{"formula": "tetragonal Cr5Si3", "xc": "r2SCAN+D3", "unit-cell parameter a [Å]": 9.133, "c [Å]": 4.600, "experimental value": "a = 9.19 Å (tI32)"}
{"formula": "Heusler Pd2TiIn", "xc": "LAK", "unit-cell parameter a [Å]": 6.520, "experimental value": "a = 6.365 Å"}
{"formula": "bixbyite In2O3", "sg": "Ia-3", "xc": "optB88-vdW", "E_f [eV per atom]": -1.77, "experimental value": "formation enthalpy = -221.5 kcal/mol (298 K)"}
{"formula": "Gd1 Pt1", "sg": "Pnma", "xc": "r2SCAN+D3", "atomic volume [Å3/atom]": 22.2, "experimental value": "volume = 22.25 Å³/atom (diffraction)"}
{"formula": "Ga3 Sc5", "sg": "P6_3/mcm", "xc": "HSE06", "unit-cell parameter a [Å]": 8.092, "c [Å]": 5.981, "experimental value": "a = 8.067, c = 6.036 Å (Si3Mn5 type)"}
{"formula": "B2 LuIr", "sg": "Pm-3m", "xc": "SCAN", "unit-cell parameter a [Å]": 3.313, "experimental value": "a = 3.33 Å (diffraction)"}
{"formula": "Cs1 Gd1 Te3 Zn1", "sg": "Cmcm", "case": "r2SCAN+rVV10 optimized structure", "xc": "HLE17", "calculated minimum direct band gap [eV]": 0.57, "experimental value": "band gap = 2.13 eV (single crystal, single-crystal optical absorption)"}
{"formula": "LiCuVO4", "sg": "Imma", "xc": "revPBE+D3", "unit-cell parameter a [Å]": 5.664, "lattice constant b [Å]": 5.757, "c [Å]": 8.731, "experimental value": "a = 5.662, b = 5.809, c = 8.758 Å (diffraction, on the paper's own axes)"}
{"formula": "PbCl2-type thorium disulfide", "sg": "Pnma", "xc": "r2SCAN0", "unit-cell parameter a [Å]": 7.272, "lattice constant b [Å]": 4.300, "c [Å]": 8.624, "experimental value": "a = 7.263, b = 4.267, c = 8.617 Å (diffraction, on the paper's own axes)"}
{"formula": "ThOTe", "sg": "P4/nmm", "xc": "B3LYP", "remark": "it relaxed far from the starting structure", "calculated minimum direct band gap [eV]": 2.17, "experimental value": "optical gap = 1.45 eV (at an unstated temperature, by optical absorption, on a single crystal)"}
{"formula": "aragonite-type strontium carbonate", "xc": "r2SCAN+D4", "bulk modulus B0 [GPa]": 67, "experimental value": "bulk modulus = 58 GPa (strontianite, diamond-anvil direct volume measurement)"}
{"formula": "Ti2AlN MAX phase", "xc": "PBEsol", "longitudinal sound speed cl [km/s]": 8.69, "transverse sound velocity [km/s]": 5.32, "θD [K]": 746, "experimental value": "longitudinal speed of sound = 8.553 km/s (polycrystal, resonant ultrasound spectroscopy), transverse speed of sound = 5.328 km/s (polycrystal, resonant ultrasound spectroscopy), Debye temperature = 761 K (211 MAX phase, calorimetric)"}
{"formula": "Cd3 Cs2 Te4", "sg": "Ibam", "case": "r2SCAN+rVV10 optimized structure", "xc": "PBE0", "calculated minimum direct band gap [eV]": 3.12, "experimental value": "band gap = 2.45 eV (direct)"}
{"formula": "PbBi2S4", "sg": "Pnma", "xc": "r2SCANh", "remark": "it relaxed far from the starting structure", "unit-cell parameter a [Å]": 12.209, "lattice constant b [Å]": 4.044, "c [Å]": 14.743, "experimental value": "a = 11.742, b = 4.081, c = 14.522 Å (diffraction, on the paper's own axes)"}
{"formula": "Ni3 Sn4", "sg": "C2/m", "xc": "HSEsol", "elastic constant C33 [GPa]": 200, "elastic constant C44 [GPa]": 83.2, "elastic constant C66 [GPa]": 58.7}
{"formula": "potassium iodide", "sg": "Fm-3m", "xc": "r²SCAN", "rigidity modulus μ of the isotropic aggregate [GPa]": 6.64, "Young's modulus of a randomly oriented polycrystal [GPa]": 16.9, "isotropic Poisson ratio ν": 0.273, "elastic constant C11 [GPa]": 30.4, "elastic constant C12 [GPa]": 3.4, "elastic constant C13 [GPa]": 3.4, "experimental value": "shear modulus = 5.96 GPa (NaCl structure, polycrystal, 298 K, Voigt-Reuss-Hill average of single-crystal constants, from single-crystal elastic constants), Young's modulus = 14 GPa, Poisson's ratio = 0.282 (298 K, adiabatic, Hill average of single-crystal elastic constants, ultrasonic), C11 = 27.5 GPa (NaCl type, single crystal, 298 K), C12 = 4.5 GPa (295 K)"}
{"formula": "potassium trihydrogen selenite", "sg": "Pbcn", "xc": "vdW-DF-cx", "E_f [eV per atom]": -1.08, "experimental value": "formation enthalpy = -1329.1 kJ/mol (polycrystal, 298.15 K, solution calorimetry)"}
{"formula": "FeGe(OH)6", "sg": "P1", "xc": "vdW-DF2", "Fe spin magnetic moment ms [Bohr magnetons]": 3.41}
{"formula": "Ca2CuO3", "sg": "Immm", "xc": "vdW-DF3-opt2, Reuss's bound, as under hydrostatic pressure", "bulk modulus B0 [GPa]": 116}
{"formula": "Cu1 Ga3 K2 Se6", "sg": "C2/c", "xc": "AM05", "atomic volume [Å3/atom]": 26.4, "experimental value": "volume = 26.18 Å³/atom (293 K, diffraction)"}
{"formula": "fluorite calcium fluoride", "case": "structure from r2SCAN relaxation", "xc": "AFQMC", "remark": "in a supercell of 6 atoms, carried to the infinite crystal by the RPA", "atomic volume [Å3/atom]": 13.5, "experimental value": "volume = 13.50 Å³/atom (100 K, diffraction)"}
{"formula": "α-iron orthosilicate", "xc": "r2SCAN+U", "bulk modulus B0 [GPa]": 138, "experimental value": "bulk modulus = 134 GPa (fayalite (olivine), single crystal, 298 K, adiabatic)"}
{"formula": "hexagonal sodium antimonide", "sg": "P6_3/mmc", "xc": "optB86b-vdW", "unit-cell parameter a [Å]": 5.327, "c [Å]": 9.465, "experimental value": "a = 5.37, c = 9.52 Å (DO18)"}
{"formula": "α-potassium nitrate", "sg": "Pnma", "xc": "r2SCAN+D3", "unit-cell parameter a [Å]": 6.130, "lattice constant b [Å]": 5.398, "c [Å]": 9.147, "experimental value": "a = 6.431 Å (on the paper's own axes)"}
{"formula": "K2NiF4-type distrontium ruthenate", "xc": "PBEsol", "rigidity modulus μ of the isotropic aggregate [GPa]": 67.9, "Young's modulus of a randomly oriented polycrystal [GPa]": 177, "isotropic Poisson ratio ν": 0.306, "elastic constant C11 [GPa]": 261, "elastic constant C12 [GPa]": 148, "elastic constant C13 [GPa]": 75.8, "experimental value": "shear modulus = 66.8 GPa (a Voigt average, at room temperature, from the elastic constants, on a single crystal), C11 = 232 GPa (single crystal, 300 K, resonant ultrasound spectroscopy), C12 = 128 GPa (single crystal, 4 K, pulse-echo ultrasound), C13 = 85 GPa (tetragonal layered perovskite, single crystal, 4 K, resonant ultrasound spectroscopy)"}
{"formula": "macedonite (lead titanate)", "xc": "LDA", "unit-cell parameter a [Å]": 3.855, "c [Å]": 4.054, "experimental value": "a = 3.902, c = 4.143 Å (tetragonal perovskite)"}
{"formula": "delafossite copper gallium oxide", "xc": "r2SCANh", "unit-cell parameter a [Å]": 2.960, "c [Å]": 17.104, "experimental value": "a = 2.977, c = 17.171 Å (delafossite)"}
{"formula": "PrNi", "sg": "Cmcm", "xc": "vdW-DF3-opt2", "atomic volume [Å3/atom]": 21.7, "experimental value": "volume = 22.06 Å³/atom (diffraction)"}
{"formula": "scheelite-type sodium periodate", "xc": "revPBE", "E_f [eV per atom]": -0.48, "experimental value": "formation enthalpy = -429.28 kJ/mol, or -0.74153 eV/atom (298 K)"}
{"formula": "beta-ruthenium tetraphosphide", "xc": "PBE0", "E_f [eV per atom]": -0.64}
{"formula": "potassium magnesium carbonate", "sg": "R-3m", "xc": "PET-MAD, Reuss's bound at 300 K, on a structure that the potential relaxed and DFT didn't", "bulk modulus B0 [GPa]": 48, "experimental value": "bulk modulus = 57 GPa (single crystal, synchrotron single-crystal XRD in a diamond-anvil cell)"}
{"formula": "scheelite-type barium tungstate", "sg": "I4_1/a", "case": "structure from r2SCAN relaxation", "xc": "evGW0", "calculated minimum direct band gap [eV]": 7.72}